With PBE+D3, we obtain for rock salt KBr (at 1 GPa) a hole mass (harmonic mean over directions) of 1.306 m_e.
Calculations on orthorhombic Al$_{2}$GaP$_{3}$ (Imm2, No. 44) with DFT-PBEsol yield a hole mass (harmonic mean over directions) of 0.299 m_e.
With LAK, we obtain for AlIn3O6 (R-3) (remark: doubtful) a hole mass (harmonic mean over directions) of 1.479 m_e.
With DFT-PBEsol, we obtain for rhombohedral BiSbSe$_{2}$Te (R3m, No. 160) a hole mass (harmonic mean over directions) of 0.121 m_e.
With vdW-DF-C09, we obtain for trigonal SnSi$_{4}$C$_{5}$ (P3m1, No. 156) (+1.5% biaxial strain in the (0001) plane, other dimensions held) a hole mass (harmonic mean over directions) of 0.572 m_e.
Calculations on cubic Be$_{3}$P$_{2}$ (Ia$\bar{3}$, No. 206) with DFT-r2SCAN yield a hole mass (harmonic mean over directions) of 0.267 m_e.
Calculations on tetragonal Sr$_{2}$AlTaO$_{6}$ (P4/mmm, No. 123) (-0.75% biaxial strain in the (110) plane) with DFT-r2SCAN (remark: doubtful) yield a hole mass (harmonic mean over directions) of 1.380 m_e.
With PW91, we obtain for monoclinic MgZn$_{3}$Cd$_{2}$O$_{6}$ (Cm, No. 8) (+2% biaxial strain in the (100) plane, other dimensions held) a hole mass (harmonic mean over directions) of 0.418 m_e, an energy relative to the unstrained cell of 7.787 meV/atom and a mean in-plane stress, positive in tension of 4.509 GPa.
Calculations on rhombohedral Zn$_{2}$SnSiO$_{6}$ (R3, No. 146) (+2.4% biaxial strain in the (0001) plane, other dimensions held) with DFT-PBE yield a hole mass (harmonic mean over directions) of 3.142 m_e, an energy relative to the unstrained cell of 14.40 meV/atom and a mean in-plane stress, positive in tension of 8.593 GPa.
With vdW-DF2, we obtain for tetragonal Ba$_{3}$ZrTi$_{2}$O$_{9}$ (P4mm, No. 99) (remark: doubtful) a hole mass (harmonic mean over directions) of 1.299 m_e.
Calculations on orthorhombic Pb$_{2}$ZrSnO$_{6}$ (Pmm2, No. 25) with vdW-DF-cx (remark: doubtful) yield a hole mass (harmonic mean over directions) of 1.753 m_e.
With DFT-PBEsol, we obtain for a sheet of ZnSnBr6 (remark: doubtful) a hole mass (harmonic mean over directions) of 0.885 m_e.
Calculations on rhombohedral InAlO$_{3}$ (R32, No. 155) with DFT (LDA) (remark: doubtful) yield a hole mass (harmonic mean over directions) of 1.709 m_e.
With DFT-PBE, we obtain for YScGaN3 (C2/m) (on the lattice of YScAlN3) a hole mass (harmonic mean over directions) of 0.444 m_e.
With LDA (VWN), we obtain for BiInSe2Te (R3m) (remark: doubtful: the gap is so narrow that the bands may be inverted) a hole mass (harmonic mean over directions) of 0.278 m_e.
Calculations on rhombohedral Li$_{2}$BiNbO$_{6}$ (R3, No. 146) (+1% uniaxial strain along [0001]) with DFT (LDA) (remark: doubtful) yield a hole mass (harmonic mean over directions) of 2.305 m_e.
With DFT-PBE, we obtain for hexagonal CdS (P6$_{3}$mc, No. 186) (on the lattice of CdSe) a hole mass (harmonic mean over directions) of 0.266 m_e, a shear modulus (Hill average) of 17.91 GPa, a Young's modulus (Hill average) of 44.07 GPa, an elastic constant C11 of 52.88 GPa and an elastic constant C12 of 17.02 GPa. Measurements on unstrained CdS (P63mc) find a C11 of 86.5 GPa. Measurements on unstrained CdS (greenockite, P63mc) find a C12 of 54 GPa (single crystal, 298 K). Measurements on unstrained CdS (hexagonal, P63mc) find a shear modulus of 15 GPa (293 K, polycrystal average from single-crystal data) and a Young's modulus of 42 GPa (polycrystal, 293 K). Measurements on unstrained CdS (wurtzite, P63mc) find a hole mass of 0.8 m_e.
Calculations on Pb2SbNbO6 (Amm2) with DFT-PBE yield a hole mass (harmonic mean over directions) of 0.407 m_e.
Calculations on monoclinic ZrMo$_{2}$O$_{8}$ (C2/c, No. 15) (-1.5% biaxial strain in the (010) plane) with DFT-PBE yield a hole mass (harmonic mean over directions) of 1.891 m_e, an energy relative to the unstrained cell of 3.110 meV/atom and a mean in-plane stress, positive in tension of -2.319 GPa.
Calculations on tetragonal CaZrO$_{2}$S (P4/mmm, No. 123) with DFT-r2SCAN (remark: doubtful) yield a hole mass (harmonic mean over directions) of 1.657 m_e.
Calculations on a 2D sheet of HfPtSSe$_{3}$ with DFT-r2SCAN yield a hole mass (harmonic mean over directions) of 0.327 m_e.
With r2SCAN+rVV10, we obtain for rhombohedral HfSiC$_{2}$ (R3m, No. 160) (remark: doubtful) a hole mass (harmonic mean over directions) of 1.122 m_e.
With r2SCAN+rVV10, we obtain for tetragonal K$_{2}$CdF$_{2}$Br$_{2}$ (P4/mmm, No. 123) a hole mass (harmonic mean over directions) of 0.953 m_e.
Calculations on tetragonal ScY$_{2}$AlN$_{4}$ (P4mm, No. 99) with DFT-PBE (remark: doubtful: the gap is so narrow that the bands may be inverted) yield a hole mass (harmonic mean over directions) of 0.401 m_e.
With DFT-r2SCAN, we obtain for a 2D sheet of Zr$_{2}$SSe$_{3}$ (remark: doubtful) a hole mass (harmonic mean over directions) of 1.343 m_e.
With DFT (LDA), we obtain for Li4WO4 (I4/mmm) (remark: doubtful) a hole mass (harmonic mean over directions) of 0.250 m_e.
With TPSS, we obtain for rhombohedral Hg$_{2}$Mg$_{3}$S$_{4}$Se (R3m, No. 160) (+2% biaxial strain in the (0001) plane) a hole mass (harmonic mean over directions) of 0.242 m_e.
Calculations on YScSi2O7 (C2) with DFT-PBEsol yield a hole mass (harmonic mean over directions) of 2.276 m_e.
Calculations on orthorhombic LiH$_{2}$OCl (Cmcm, No. 63) with DFT-r2SCAN (remark: doubtful) yield a hole mass (harmonic mean over directions) of 1.623 m_e.
With DFT-r2SCAN, we obtain for BN (P63/mmc) (+2.4% biaxial strain in the (0001) plane) (remark: doubtful) a hole mass (harmonic mean over directions) of 1.299 m_e.
Calculations on a 2D sheet of W$_{2}$MoS$_{6}$ (+1% biaxial strain in its plane) with DFT-PBE yield a hole mass (harmonic mean over directions) of 1.900 m_e, an energy relative to the unstrained cell of 3.185 meV/atom and a mean in-plane stress, positive in tension of 1.704 N/m.
Calculations on tetragonal YTaO$_{4}$ (P$\bar{4}$m2, No. 115) with DFT-PBE yield a hole mass (harmonic mean over directions) of 1.407 m_e.